DFT results

PBE gives NbTaP₂ (Imm2, no. 44) a volume of 16.0 Å3/atom.
PET-OMat-S (machine-learned potential) predicts that Sr3Ru2S7 (C2/m) has a volume of 21.9 Å3/atom.
rVV10 gives trigonal Se (P3121) (+1% biaxial strain in the (0001) plane) a volume of 27.2 Å3/atom. In experiments on unstrained Se (P3121), the volume is 26.10 Å³/atom (diffraction).
PBEsol gives NbTaLi₂O₆ (R3̄, no. 148) a volume of 10.6 Å3/atom.